DFT results

With PBEsol+SOC, we obtain for tetragonal Pu₂Rh₂In (P4/mbm) a density of states within about 0.2 eV of the Fermi level of 2.428 states/eV per atom, a largest spin moment on one atom of 4.394 μB and a largest orbital moment on one atom, in size of 2.516 μB. Calculations on tetragonal MgAs₂O₆ (P4̄2₁m) with SCAN yield a hole mass (harmonic mean over directions) of 2.319 m_e. With r²SCAN, we obtain for monoclinic Li₃Au₈ (C2/m) a mean distance from the Li site to its 12 nearest neighbours of 2.855 Å. With GGA-PBEsol, we obtain for IrGa (P21/c) a density of states within about 0.2 eV of the Fermi level of 0.546 states/eV per atom. Calculations on tetragonal TaNbCo₅Ni (P4/mmm) with HSE12s yield a volume of 11 Å³ per atom. With SevenNet-l3i5 (machine-learned potential), we obtain for SrMgF4 (I41/a) a shear modulus (Hill average) of 13.57 GPa, a Young's modulus (Hill average) of 37.83 GPa, an elastic constant C11 of 95.86 GPa, an elastic constant C12 of 56.65 GPa, an elastic constant C13 of 36.63 GPa and an elastic constant C33 of 85.77 GPa. With TM, we obtain for tetragonal Tl₂CdPbS₄ (I4̄2m) (remark: doubtful: the gap is so narrow that the bands may be inverted) a mean electron effective mass of 0.42 electron masses. Calculations on rhombohedral HgIn₄P₄S (R3m) with GGA-PBEsol yield a volume of 25 Å³ per atom. With rVV10, we obtain for Be2SnPbAs4 (I-4) (remark: doubtful: the gap is so narrow that the bands may be crossed or inverted) a calculated band gap of 0.1 eV. Calculations on rhombohedral BaGa₂P₂O₇ (R32) with r²SCAN (remark: doubtful: the cell's symmetry or starting geometry may have kept it from a lower structure) yield a hole mass (harmonic mean over directions) of 1.154 m_e. With rev-vdW-DF2, we obtain for trigonal TiW₂O₈ (P3̄m1) a hole mass (harmonic mean over directions) of 3.830 m_e. Calculations on monoclinic Li₃VO₄ (P2/c) (uniaxially strained by -3% along [010]) with HSE yield a lattice constant a of 5.042 Å, a lattice constant b of 5.638 Å, a lattice constant c of 4.919 Å, a density of 3.425 g/cm³, a mean distance to the nearest neighbour of 1.854 Å and a shortest distance from V to its first shell of neighbours of 1.715 Å. Calculations on triclinic C₄H₅IN₂O (P1̄) (at 4 GPa) with r²SCAN+D3(BJ) (remark: doubtful) yield a mean electron effective mass of 1.67 electron masses. When MnB2 (P6/mmm) is measured, the saturation moment per atom is 0.0833 μB (AlB2 type, bulk magnetic measurements). With TPSS, we obtain for AlB2-type MnB2 (P6/mmm) (remark: not the ground state) a net magnetic moment of 0.6 μB per atom. Calculations on cubic TaB₁₂ (Fm3̄m) with LAK yield a formation energy of 0.0 eV per atom. Calculations on monoclinic MnAlB (C2/m) ((001) biaxial strain, ε = +3.6%) with PET-OMat-S (machine-learned potential) yield an energy relative to the unstrained cell of 21.17 meV/atom and a mean in-plane stress, positive in tension of 8.500 GPa. With rSCAN, we obtain for trigonal NbRh₂Cu₃Al₂ (P3m1) a density of states within about 0.2 eV of the Fermi level of 0.455 states/eV per atom. Calculations on orthorhombic InGa₄P₃Sb₂ (Imm2) (at the lattice parameters of InGa₄As₃Sb₂) with HSE yield a calculated band gap of 0.5 eV. Calculations on L12 Mn3Ge (Pm-3m) with r²SCAN yield a density of states within about 0.2 eV of the Fermi level of 0.616 states/eV per atom, a mean Fermi velocity of 2.924 10⁵ m/s, a spin polarisation near the Fermi level of -42.13 %, a shear modulus (Hill average) of 79.24 GPa, a Young's modulus (Hill average) of 194.2 GPa and an elastic constant C11 of 188.3 GPa. Calculations on V4AuAlC2 (P-6m2) with HSE yield a calculated band gap of 0.0 eV. Calculations on orthorhombic Pt₂NiCu₉ (Cmmm) ((001) biaxial strain, ε = +4.5%) with EAM (force field) yield a volume of 12 Å³ per atom. With r²SCAN, we obtain for cubic Rb₂AgRhCl₆ (Fm3̄m) a formation energy of -1.4 eV per atom. Calculations on monoclinic Hf₆CN₅ (C2/m) (uniaxially strained by -1.6% along [010]) with GGA-PBEsol yield a longest distance from Hf to its first shell of neighbours of 2.287 Å and a mean transverse strain of 0.433 %. Experiment gives Nb2O5 (C2/c) a volume of 11.91 Å³/atom (diffraction). Calculations on monoclinic Nb₂O₅ (C2/m) with HSE (remark: doubtful: a label or description may not fit the structure that was computed) yield a volume of 18 Å³ per atom. Calculations on trigonal RbZnCoH₆ (P312) with r²SCAN yield a bulk modulus of 41 GPa. Calculations on monoclinic CaOF (C2/m) with r²SCAN+rVV10 (remark: doubtful) yield a hole mass (harmonic mean over directions) of 7.682 m_e. With r²SCAN, we obtain for monoclinic TaMo₃Se₆Te₂ (Cm) (uniaxially strained by -2% along [100]) a calculated band gap of 0.0 eV. Calculations on trigonal ZrCr₂Se₈ (P3̄m1) with r²SCAN+rVV10 (remark: doubtful: it includes the strain energy of another functional's geometry) yield a formation energy of -0.2 eV per atom. With TM, we obtain for tetragonal BaAu₂AlSn (P4/nmm) (at 2 GPa) a volume of 23 Å³ per atom. With r²SCAN, we obtain for rhombohedral Sc₄PdPt₂Ga (R3̄m) a density of 8.605 g/cm³, a mean distance to the nearest neighbour of 2.830 Å, a lattice constant a of 4.668 Å, a lattice constant c of 22.89 Å and a mean distance from the Pt site to its 14 nearest neighbours of 3.050 Å. In the lab, C4HClN2S2 (P21/c) at ambient pressure shows a volume of 16.40 Å³/atom (100 K, diffraction). With HSE06+D3(BJ), we obtain for monoclinic C₄HClN₂S₂ (P2₁/c) (at 1 GPa) a volume of 15 Å³ per atom. Calculations on cubic CuIn₄ScO₈ (F4̄3m) with MACE-MPA-0 (machine-learned potential) (remark: without LO-TO splitting) yield a highest zone-center phonon frequency of 571 cm⁻¹.